DFT (r2SCAN) gives Al substituting for Ge in a sheet of SnGeSSe3 (25% Al) (remark: doubtful) a total spin magnetic moment of the cell of 0.327 Bohr magnetons and a maximum local spin moment of 0.031 Bohr magnetons.
As measured, GaSe (P63/mmc) has an optical gap of 3.3 eV (nanostructure, 1 layer, cathodoluminescence). HSE06@PBE predicts that a sheet of beta-GaSe (P63/mmc) (2 layers) has a theoretical energy band gap of 2.26 eV.